DFT results

Calculations on Ag3Cu3Sn2 in Pmm2 (under -0.75% of biaxial strain in the (100) plane (on the ordered crystal's own axes)) with LDA yield a unit-cell edge length a of 4.498 Å, a b of 5.672 Å and a c-axis lattice parameter of 4.853 Å. Calculations on S in P3₂21, trigonal with PBE yield a unit-cell edge length a of 5.146 Å and a c-axis lattice parameter of 4.407 Å. Calculations on the copper zinc selenide CuZnSe₂ in R3m, rhombohedral with PBEsol yield a unit-cell edge length a of 3.891 Å and a c-axis lattice parameter of 19.24 Å. Calculations on titanium on the hafnium site (Ti_Hf) in HfSiS in P4/nmm, tetragonal (biaxial ε_∥ = -1% on (001), doping level 1/8) with PBEsol yield a unit-cell edge length a of 3.468 Å, a c-axis lattice parameter of 7.949 Å, an avg. dopant–NN distance (9 neighbors) of 2.654 Å and a relative variation of the volume per atom of -0.652 %. Calculations on sulfur on the phosphorus site (S_P) in Al₄PAs₃ in Pmm2, orthorhombic (biaxial ε_∥ = -2.4% on (001), doping level 1/4) with PBEsol yield a unit-cell edge length a of 3.889 Å, a b of 7.780 Å, a c-axis lattice parameter of 5.741 Å, an avg. dopant–NN distance (4 neighbors) of 2.419 Å and a relative variation of the volume per atom of -0.105 %. Calculations on bromine on the sulfur site (Br_S) (next to 3 Sb and 3 Sn) in a sheet of BiSnSbS₄ (site fraction 1/16) with PBE yield a unit-cell edge length a of 4.076 Å, a distance between the outermost atomic planes of 10.15 Å, an avg. dopant–NN distance (6 neighbors) of 3.112 Å and a relative change in area per atom of 2.847 %. With PBE, we obtain for the lutetium aluminum oxide LuAl₃O₆ in Cm, monoclinic a unit-cell edge length a of 12.40 Å, a b of 3.103 Å and a c-axis lattice parameter of 5.874 Å. With PBEsol, we obtain for Al₅P₃Sb₂ in I4̄m2, tetragonal a unit-cell edge length a of 4.064 Å and a c-axis lattice parameter of 28.67 Å. With PBE+D3(BJ), we obtain for mercury on the indium site (Hg_In) (site 1 of 3) in GaIn₃Te₂Se₂ in P3m1, trigonal (16.7% Hg-doped) a unit-cell edge length a of 4.095 Å, a c-axis lattice parameter of 16.76 Å, an avg. dopant–NN distance (4 neighbors) of 2.787 Å and a relative variation of the volume per atom of -1.495 %. With PBEsol, we obtain for TiSiO4 in P2 a unit-cell edge length a of 5.817 Å, a b of 5.332 Å, a c-axis lattice parameter of 9.231 Å, a density of 2.435 g/cm3, an average distance from each atom to its closest neighbor of 1.674 Å and a lattice angle β of the conventional cell of 90.14 deg. With PBE, we obtain for the magnesium zinc oxide MgZn₂O₃ in Cm, monoclinic a unit-cell edge length a of 11.94 Å, a b of 3.300 Å and a c-axis lattice parameter of 7.752 Å. Calculations on a 2D form of HfSSe with PBEsol yield a unit-cell edge length a of 3.555 Å, an average distance from each atom to its closest neighbor of 2.591 Å, a distance between the outermost atomic planes of 3.235 Å and an average bond length from Hf to its 6 closest atoms of 2.615 Å. With r²SCAN, we obtain for pyrochlore Ti₂La₂O₇ a unit-cell edge length a of 10.43 Å. Calculations on arsenic on the selenium site (As_Se) in hexagonal ZnSe (25% As-doped) with PBEsol yield a unit-cell edge length a of 3.927 Å, a c-axis lattice parameter of 6.652 Å, an avg. dopant–NN distance (4 neighbors) of 2.452 Å and a relative variation of the volume per atom of -0.706 %. With r²SCAN, we obtain for the tantalum tungsten nitride TaW₂N₃ in Pm, monoclinic a unit-cell edge length a of 2.884 Å, a b of 2.889 Å, a c-axis lattice parameter of 7.646 Å, a density of 15.67 g/cm3, an average distance from each atom to its closest neighbor of 2.201 Å and an average bond length from N to its 6 closest atoms of 2.206 Å. With PBEsol, we obtain for SrCaSn in Pnma a unit-cell edge length a of 8.303 Å, a b of 5.132 Å, a c-axis lattice parameter of 9.517 Å, a density of 4.036 g/cm3, an average distance from each atom to its closest neighbor of 3.254 Å and a shortest interatomic contact of 3.162 Å. In experiments on it, a = 8.421, b = 5.168, c = 9.685 Å (diffraction, on the paper's own axes). Calculations on the zirconium tantalum carbide ZrTaC₂ in R3̄m, rhombohedral with PBE yield a unit-cell edge length a of 3.236 Å and a c-axis lattice parameter of 15.95 Å. Calculations on the hafnium titanium nitride Hf₃TiN₄ in P1̄, triclinic (biaxial ε_∥ = +1.5% in (010) ∥ {110}_cubic) with PBE yield a unit-cell edge length a of 3.144 Å, a b of 5.554 Å and a c-axis lattice parameter of 5.588 Å. Calculations on Ge substituting for As in CuPt-ordered Ga2AsSb in R3m (1 in 7) with PBE yield a unit-cell edge length a of 4.219 Å, a c-axis lattice parameter of 20.88 Å, an avg. dopant–NN distance (4 neighbors) of 2.493 Å and a relative variation of the volume per atom of -0.146 %. With r²SCAN, we obtain for CdZnSe2 in R3m a unit-cell edge length a of 4.159 Å and a c-axis lattice parameter of 20.61 Å. Calculations on the hafnium titanium oxide HfTiO₄ in C2, monoclinic with PBEsol yield a unit-cell edge length a of 5.499 Å, a b of 5.506 Å, a c-axis lattice parameter of 5.679 Å, a density of 6.376 g/cm3, an average distance from each atom to its closest neighbor of 1.938 Å and a lattice angle β of the conventional cell of 118.4 deg. As measured, HfTiO4 (Pbcn) has a density of 7.21 g/cm³. With PBEsol, we obtain for nitrogen on the oxygen site (N_O) (site 1 of 5) in barium scandium tantalum oxide Ba₂ScTaO₆ in Pmm2, orthorhombic (site fraction 1/24) a unit-cell edge length a of 4.104 Å, a b of 8.264 Å, a c-axis lattice parameter of 4.084 Å, an avg. dopant–NN distance (2 neighbors) of 1.973 Å and a relative variation of the volume per atom of 0.223 %. Calculations on MgNiO2 in R-3m with r²SCAN yield a unit-cell edge length a of 2.971 Å and a c-axis lattice parameter of 14.34 Å. With r²SCAN+D3(BJ), we obtain for indium on the germanium site (In_Ge) (next to 6 Se) in GeSSe in P3̄m1, trigonal (7.14% In-doped) a unit-cell edge length a of 3.509 Å, a c-axis lattice parameter of 12.11 Å, an avg. dopant–NN distance (6 neighbors) of 2.673 Å and a relative variation of the volume per atom of 1.159 %. Calculations on Al₂BaB₂O₇ in R32, rhombohedral with PBEsol yield a unit-cell edge length a of 5.011 Å, a c-axis lattice parameter of 24.54 Å, a density of 3.033 g/cm3, an average distance from each atom to its closest neighbor of 1.563 Å and an average bond length from Al to its 4 closest atoms of 1.752 Å. In the lab, it shows a = 5.001, c = 24.378 Å. With PBEsol, we obtain for tungsten on the tantalum site (W_Ta) (site 2 of 2) in sodium lithium tantalum oxide NaLiTa₂O₆ in R3, rhombohedral (site fraction 1/8) a unit-cell edge length a of 5.356 Å, a c-axis lattice parameter of 13.68 Å, an avg. dopant–NN distance (6 neighbors) of 1.939 Å and a relative variation of the volume per atom of -0.043 %. Calculations on MoSeTe in Pmn2₁, orthorhombic with r²SCAN+D3(BJ) yield a unit-cell edge length a of 3.390 Å, a b of 6.135 Å and a c-axis lattice parameter of 13.39 Å. Calculations on Ga substituting for In in LiIn3 in Pm-3m (1 in 24) with r²SCAN yield a unit-cell edge length a of 4.494 Å, an avg. dopant–NN distance (12 neighbors) of 3.125 Å and a relative variation of the volume per atom of -1.173 %. Calculations on Cl substituting for Se in Cu3Se2 in Cm (1 in 12) with PBE yield a unit-cell edge length a of 9.050 Å, a b of 9.101 Å, a c-axis lattice parameter of 4.379 Å, an avg. dopant–NN distance (6 neighbors) of 2.650 Å and a relative variation of the volume per atom of 0.714 %. With PBEsol, we obtain for the sodium silver niobium telluride NaAg₂NbTe₄ in Fmm2, orthorhombic a unit-cell edge length a of 9.446 Å, a b of 9.459 Å, a c-axis lattice parameter of 11.76 Å, a density of 5.321 g/cm3, an average distance from each atom to its closest neighbor of 2.699 Å and an average bond length from Nb to its 4 closest atoms of 2.605 Å. With PBEsol, we obtain for boron on the carbon site (B_C) (site 1 of 4) in SnSi₃C₄ in P3m1, trigonal ((0001) biaxial strain ε_∥ = -1.5% (ordered-cell indexing), 1 of 16 sublattice sites) a unit-cell edge length a of 3.147 Å, a c-axis lattice parameter of 10.68 Å, an avg. dopant–NN distance (4 neighbors) of 1.943 Å and a relative variation of the volume per atom of 0.881 %. Calculations on gallium on the lithium site (Ga_Li) in lithium cobalt arsenide LiCoAs in P4/nmm, tetragonal (25% Ga-doped) with PBEsol yield a unit-cell edge length a of 3.790 Å, a c-axis lattice parameter of 5.817 Å, an avg. dopant–NN distance (9 neighbors) of 2.652 Å and a relative variation of the volume per atom of 1.067 %.